DFT results

Q: What does SG4 give for orthorhombic NiAg5Au2In16 in I222, no. 23?
A: The density of electronic states g(E) within roughly 0.4 eV on either side of the Fermi level is 0.385 states/eV per atom.

Q: What does r2SCAN give for Bi_Sn in monoclinic CdSnO3 in P21/m, no. 11 (1 in every 6 substituted)?
A: The lattice constant a is 5.861 Å, the unit cell dimension b is 3.308 Å, the unit-cell parameter c is 8.368 Å, the ⟨dNN⟩ (dopant site, 6-fold coordination) is 2.237 Å and the change in average atomic volume is 2.392 %.

Q: What does HSE06 give for neutral Vac_Ti (site 2 of 2) in monoclinic Ti3C2O in C2/m, no. 12 (36-atom supercell)?
A: The density of electronic states g(E) within roughly 0.4 eV on either side of the Fermi level is 0.224 states/eV per atom.

Task: estimate the r2SCAN result for Pb_Bi in tetragonal ZrPd6Bi in P4/mmm, no. 123 (1 in every 4 substituted).
Answer: density of electronic states g(E) within roughly 0.4 eV on either side of the Fermi level 0.364 states/eV per atom

Q: What does PBEsol give for a (110) slab of cubic TiVCrMn in F-43m, no. 216 (d_slab = 6.2 Å) (remark: doubtful)?
A: The density of electronic states g(E) within roughly 0.2 eV on either side of the Fermi level is 1.278 states/eV per atom, the spin polarization P close to the Fermi level is -15.23 % and the largest local magnetic moment (spin contribution) is 1.512 μ_B.

Task: estimate the HSE06 result for Ga2SiO5 in Cmcm.
Answer: effective mass of electrons 0.35 m_0

Task: estimate the r2SCAN result for a (010) slab of monoclinic In2MnZr2S6 in C2/m, no. 12 (d_slab = 16.3 Å) (remark: not the ground state).
Answer: ionization potential (IP) 5.07 eV

Q: What does WC give for a (001) slab of orthorhombic Nb6Mo5Mn in Immm, no. 71 (d_slab = 20.2 Å) (remark: doubtful: it includes the strain energy of another functional's geometry)?
A: The E_surf is 2.95 J/m².

Task: estimate the PBEsol+D3(BJ) result for Cl_O (next to 2 Bi) in tetragonal BaBi4O6Br2 in I4/mmm, no. 139 (1 in every 12 substituted) (remark: doubtful).
Answer: density of electronic states g(E) within roughly 0.4 eV on either side of the Fermi level 0.083 states/eV per atom

Task: estimate the r2SCAN+D3(BJ) result for a two-dimensional (2D) nanosheet of trigonal Na2H6PtO6 in P-3, no. 147 (1L).
Answer: E_vac − E_CBM 1.60 eV

Q: What does HSE06 give for cubic Tl2PtCl6 in Fm-3m, no. 225?
A: The atomic volume is 27.9 A^3/atom.
In experiments on it, the volume is 25.79 Å³/atom (diffraction).

Q: What does LDA give for a two-dimensional (2D) nanosheet of monoclinic Ge4SSe3 in P21/m, no. 11 (1L)?
A: The calculated smallest direct gap is 1.271 eV.

Q: What does SOGGA give for the (010) surface of Ag5Al in Cmmm (6.0 Å film)?
A: The density of electronic states g(E) within roughly 0.2 eV on either side of the Fermi level is 0.367 states/eV per atom.

Q: What does r2SCAN give for Ga_Ge in tetragonal ZnGeAs2 in P-4m2, no. 115 (1 in every 8 substituted)?
A: The lattice constant a is 3.972 Å, the unit-cell parameter c is 5.697 Å, the ⟨dNN⟩ (dopant site, 4-fold coordination) is 2.465 Å and the change in average atomic volume is -0.244 %.

Q: What does HSEsol give for orthorhombic Ta2MoWS8 in Pmm2, no. 25?
A: The calculated energy band gap is 0.00 eV.

Task: estimate the r2SCAN result for the (110) surface of Zr4NiZn3 in P4/mmm (6.9 Å film).
Answer: mean nearest-neighbor separation 2.763 Å, vertical distance between the film's topmost and bottommost nuclei 4.862 Å and shortest interatomic distance 2.542 Å

Q: What does PET-OMAD-S+D3(BJ) (machine-learned potential) give for monoclinic CdHgZnS3 in C2, no. 5?
A: The atomic volume is 19.4 A^3/atom.

Task: estimate the optB88-vdW result for Mo_Ti in D022 TiAl3 (1 in every 9 substituted) (remark: doubtful: it includes the strain energy of another functional's geometry).
Answer: energy of substitution 0.25 eV

Task: estimate the r2SCAN result for a (110) slab of monoclinic Ta5WC6 in C2/m, no. 12 (d_slab = 8.9 Å).
Answer: mean nearest-neighbor separation 2.075 Å, vertical distance between the film's topmost and bottommost nuclei 8.047 Å and shortest interatomic distance 1.982 Å

Q: What does r2SCAN give for hexagonal Ti4CuGaN2 in P-6m2, no. 187?
A: The density of electronic states g(E) within roughly 0.4 eV on either side of the Fermi level is 0.515 states/eV per atom.

Q: What does BEEF-vdW give for monoclinic SbAsP6 in Pm, no. 6 (remark: doubtful: it includes the strain energy of another functional's geometry)?
A: The enthalpy of mixing ΔH_mix from the R3m end members AsP3 and SbP3 is 1.883 meV per atom.

Q: What does LDA give for neutral H_i in hexagonal Sc3Ru3Ge2Si in P-62m, no. 189 (27-atom supercell, elemental reference states) (remark: doubtful: it includes the strain energy of another functional's geometry)?
A: The defect formation enthalpy ΔHf is -0.45 eV.

Q: What does r2SCAN-L give for the (110) surface of NaAg2Cl3 in I4/mmm (11.0 Å film)?
A: The ionization potential (IP) is 5.54 eV.

Q: What does HSE06 give for Sc_Ti in orthorhombic TiSiC2 in Pmc21, no. 26 (1 in every 8 substituted)?
A: The calculated widest DOS gap near the Fermi level EF is 0.384 eV and the calculated HOMO-LUMO energy gap ΔEHL is 0.000 eV.

Task: estimate the r2SCAN result for triclinic In6GaAs3Sb4 in P1, no. 1.
Answer: lattice constant a 4.454 Å, unit cell dimension b 9.969 Å and unit-cell parameter c 10.91 Å

Q: What does PBEsol give for a (110) slab of tetragonal Sc5Ir4In in P4/mmm, no. 123 (d_slab = 6.6 Å)?
A: The E_surf is 1.78 J/m².

Task: estimate the r2SCAN+rVV10 result for the (010) surface of BaCuCrTe3 in P21/m (4.2 Å film).
Answer: calculated energy band gap 0.19 eV

Q: What does r2SCAN give for the (001) surface of Sc3Te2Se2 in C2/m (13.6 Å film)?
A: The E_surf is 0.34 J/m².

Q: What does PET-OMat-S (machine-learned potential) give for Ni substituting for Pt in PtB in R-3m (1 in 14)?
A: The energy of substitution is 0.44 eV.

Task: estimate the SevenNet-0 (machine-learned potential) result for Fe_Rh in tetragonal Ca2RhNiGe2 in P-4m2, no. 115 (1 in every 4 substituted).
Answer: energy of substitution 1.26 eV

Task: estimate the PBEsol result for the (100) surface of Ni5Ge in C2/m (14.7 Å film).
Answer: density of electronic states g(E) within roughly 0.2 eV on either side of the Fermi level 1.322 states/eV per atom, spin polarization P close to the Fermi level -38.29 % and largest local magnetic moment (spin contribution) 0.324 μ_B

Q: What does HSE06 give for a (100) slab of monoclinic In8Sn3 in C2/m, no. 12 (d_slab = 10.2 Å)?
A: The density of electronic states g(E) within roughly 0.2 eV on either side of the Fermi level is 0.339 states/eV per atom.